rhombohedral COS (R3m), at a pressure of 3 GPa by rev-vdW-DF2 => harmonic mean of the directional hole effective masses 2.714 m_e
Ti3Ru2Tl3 (P-62m) by r²SCAN => theoretical density 10.97 g/cm³, average nearest-neighbor distance ⟨dNN⟩ 2.757 Å, unit cell dimension a 7.366 Å, c lattice constant 3.088 Å, mean distance between the thallium site and the 12 closest atoms 3.026 Å
cubic CO2 (Fm-3m) by SevenNet-0 (machine-learned potential) (remark: doubtful: it includes the strain energy of another functional's geometry) => relative energy E_rel (reference: Pa-3 structure) 3280 meV atom⁻¹
tetragonal Cu2ZnTiSe4 (I-42m) by SevenNet-0 (machine-learned potential) => K0 56 GPa
rhombohedral ZnSe (R3m) by SOGGA11 => harmonic mean of the directional hole effective masses 0.310 m_e [experiment: ZnSe (phase not stated): hole mass 0.6 m_e (300 K, zincblende and wurtzite not distinguished)]
Na3Ga3Se4Te2, sheet by PBEsol => electronic density of states near the Fermi level (within about 0.2 eV) 0.286 states/eV per atom
CdHg3Zn3Te7 (R3m), +1.2% biaxial strain in the (0001) plane by PBEsol => strain energy 2.104 meV atom⁻¹, direction-averaged in-plane stress σip (positive for tension) 0.927 GPa
AlB2-type NbB2, +1.2% (10-10) biaxial strain by SG4 => electronic density of states near the Fermi level (within about 0.2 eV) 0.352 states/eV per atom, ⟨vF⟩ 8.049 10⁵ m/s, strain energy 5.145 meV atom⁻¹, direction-averaged in-plane stress σip (positive for tension) 7.609 GPa
AuGa3As2Se2 (P-4m2) by rev-vdW-DF2 => volume per atom 24.2 Å3/atom
orthorhombic Co4IrPtNi2Al8 (Fmm2) by LDA => net spin moment 0.00 μB/atom
tetragonal Lu2PN2 (I4/mmm) by r²SCAN => volume per atom 15.8 Å3/atom
tetragonal UCoP2 (P4/nmm), +2% uniaxial deformation along [001] by LDA (remark: doubtful) => strain energy 1.891 meV atom⁻¹, uniaxial stress (+ tensile, − compressive) 0.984 GPa
rhombohedral ZrSHCl (R3m) by PBE0 => theoretical band gap 3.68 eV
trigonal SnNiIn2 (P3m1) by PET-OMat-S (machine-learned potential) => wavenumber of the lowest-lying optical phonon at the Brillouin zone centre (negative if imaginary) 30.85 cm-1
tetragonal Cu2CdSnTe4 (I-4) by revPBE0 => theoretical band gap 1.14 eV
tetragonal FeCoPd6 (P4/mmm), -0.75% (001) biaxial strain by PBEsol => relative change in the (001) interplanar spacing 0.983 %
La3Rh4Ge4 (Immm) by PET-OMAD-S (machine-learned potential) => volume per atom 19.8 Å3/atom
monoclinic HfTa2TiO8 (P2/m) by HSE06 => net spin moment 0.17 μB/atom
trigonal Co3Ni5Si4 (P3m1) by r²SCAN => electronic density of states near the Fermi level (within about 0.4 eV) 0.530 states/eV per atom, spin polarisation in the vicinity of the Fermi level -18.91 %, maximum spin magnetic moment on a single atom 1.285 μ_B
rhombohedral MgGa2SnO6 (R3) by r²SCAN => unit cell dimension a 5.126 Å, c lattice constant 13.77 Å, theoretical density 6.017 g/cm³, average nearest-neighbor distance ⟨dNN⟩ 1.954 Å
hexagonal ZnTe (P63mc), from an initial WZ structure by PBEsol => volume per atom 28.0 Å3/atom [experiment: volume 27.59 Å³/atom (diffraction)]
BiMoN3 (Ama2), +1% uniaxial strain along [100] by SevenNet-l3i5 (machine-learned potential) => strain energy 0.691 meV atom⁻¹, uniaxial stress (+ tensile, − compressive) 1.377 GPa
tetragonal Pt3Ni4Cu (I4/mmm), at a pressure of 10 GPa by rVV10 => electronic density of states near the Fermi level (within about 0.2 eV) 1.534 states/eV per atom, spin polarisation in the vicinity of the Fermi level -50.25 %, maximum spin magnetic moment on a single atom 0.629 μ_B
orthorhombic MoPtGe (Pnma) by HSE06 => theoretical band gap 0.00 eV
orthorhombic CuAlSSe (I212121) by MGGAC => theoretical band gap 2.17 eV
rhombohedral Ba3Bi2 (R-3c) by r²SCAN => theoretical band gap 0.93 eV
hexagonal Zr6SnBi2 (P-62m) by HSE06 => volume per atom 23.4 Å3/atom
FePt6Au (I4/mmm) by PBEsol => electronic density of states near the Fermi level (within about 0.4 eV) 1.114 states/eV per atom, maximum spin magnetic moment on a single atom 3.217 μ_B
tetragonal CrCo2PdN (P4/mmm) by HSE03 => maximum spin magnetic moment on a single atom 3.034 μ_B
Ni2AgSb (P4/mmm) by HSE06 => heat of formation 0.01 eV/atom
GeBrF3 (Cmc21), at 3 GPa by LDA => volume per atom 15.6 Å3/atom
Ag4Pt4Bi (I4/mmm) by HSE12s => theoretical band gap 0.00 eV